{"formula": "Mg₂MoO₆W", "sg": "P2₁/c", "xc": "r2SCAN+U shifted to the HSE06 gap", "refractive index n for 589 nm light polarised almost normal to the a–b plane": 2.28, "n(589 nm) at 5° from the a axis": 2.80, "index of refraction for b-polarized light (589 nm)": 2.93}
{"formula": "Cu3Mo2O8(OH)2", "sg": "P21/c", "xc": "r2SCAN shifted to the HSE06 gap", "principal refractive index at 589 nm (axis inclined 11° to c)": 1.97, "n(589 nm) at 29° from the a axis": 2.00, "index of refraction for b-polarized light (589 nm)": 2.03, "experiment": "refractive index = 2.002 (lindgrenite, at 589 nm)"}
{"formula": "K3TeCl", "sg": "P21/m", "xc": "r2SCAN+rVV10 shifted to the HSE06 gap", "n(589 nm) at 23° from the a axis": 1.87, "index of refraction for b-polarized light (589 nm)": 1.88, "principal refractive index at 589 nm (axis inclined 30° to c)": 1.94}
{"formula": "C₂₁H₁₅NS", "sg": "P1̄", "xc": "r2SCAN+rVV10 shifted to the HSE06 gap", "principal refractive index at 589 nm (axis inclined 27° to c)": 1.69, "n(589 nm) at 33° from the a axis": 2.18, "n(589 nm) at 47° from the b axis": 2.35}
{"formula": "Ag₂Bi₂O₆Pd", "sg": "C2/m", "xc": "r2SCAN shifted to the HSE06 gap", "refractive index n for 589 nm light polarised almost normal to the a–b plane": 2.60, "n(589 nm) at 10° from the a axis": 2.98, "index of refraction for b-polarized light (589 nm)": 3.54}
{"formula": "NaOCN (sodium cyanate)", "sg": "R3m", "xc": "r2SCAN shifted to the HSE06 gap", "ordinary refractive index at 589 nm": 1.40, "n (E ∥ c, λ = 589 nm)": 1.85, "experiment": "refractive index = 1.389 (F5_1 type, at 589 nm, in the basal plane), refractive index = 1.629 (powder, at 589 nm, along c, grain immersion)"}
{"formula": "AgF₆KPd", "sg": "P312", "xc": "r2SCAN shifted to the HSE06 gap", "ordinary refractive index at 589 nm": 1.89, "n (E ∥ c, λ = 589 nm)": 1.60}
{"formula": "KRh(SO4)2", "sg": "C2/m", "xc": "r2SCAN shifted to the HSE06 gap", "n(589 nm) at 42° from the a axis": 1.76, "principal refractive index at 589 nm (axis inclined 36° to c)": 1.80, "index of refraction for b-polarized light (589 nm)": 1.81}
{"formula": "K2AgAlAs2", "sg": "Ibam", "xc": "r2SCAN+rVV10 shifted to the HSE06 gap", "n (E ∥ a, λ = 589 nm)": 3.33, "index of refraction for b-polarized light (589 nm)": 3.13, "n (E ∥ c, λ = 589 nm)": 3.34}
{"formula": "Bi2CuPdO6", "sg": "P21/c", "xc": "r2SCAN shifted to the HSE06 gap", "principal refractive index at 589 nm (axis inclined 48° to c)": 3.14, "index of refraction for b-polarized light (589 nm)": 4.11, "n(589 nm) at 15° from the a axis": 4.44}
{"formula": "ClGaO₂Sr", "sg": "C2/m", "xc": "r2SCAN shifted to the HSE06 gap", "refractive index n for 589 nm light polarised almost normal to the a–b plane": 1.74, "index of refraction for b-polarized light (589 nm)": 1.77, "n(589 nm) at 8° from the a axis": 1.78}
{"formula": "Cl₄Fr₂Ni", "sg": "I4/mmm", "xc": "r2SCAN+U+rVV10 shifted to the HSE06 gap", "ordinary refractive index at 589 nm": 1.82, "n (E ∥ c, λ = 589 nm)": 1.80}